Computed values

Al$_3$CoIr$_2$ (C2/m)
functional: PBE
remark: doubtful
near-Fermi-level density of states (DOS, window half-width ≈ 0.4 eV): 0.327 states/eV per atom
near-E$_F$ spin polarization: 16.17 %

ZnCdGe$_4$O$_{10}$ (Amm2)
functional: r²SCAN
density: 5.765 g/cm3
mean distance to the closest neighbouring atom: 1.855 Å
unit-cell parameter a: 10.25 Å
b lattice parameter: 3.356 Å
lattice parameter c: 10.53 Å
mean distance between the germanium site and the 6 closest atoms: 1.979 Å

YNi2B2C (I4/mmm)
functional: PBE
unit-cell parameter a: 3.545 Å
lattice parameter c: 10.40 Å
density: 6.095 g/cm3
mean distance to the closest neighbouring atom: 1.862 Å
observed: a = 3.526 Å (diffraction)

MoWS$_2$Se$_2$ (Cm), +3.6% uniaxial strain along [001]
functional: GFN1-xTB (tight binding)
directionally averaged hole effective mass (harmonic mean): 0.845 m_e
energy difference ΔE with respect to the unstrained lattice: 10.41 meV atom⁻¹
σ (uniaxial, tension positive): 4.949 GPa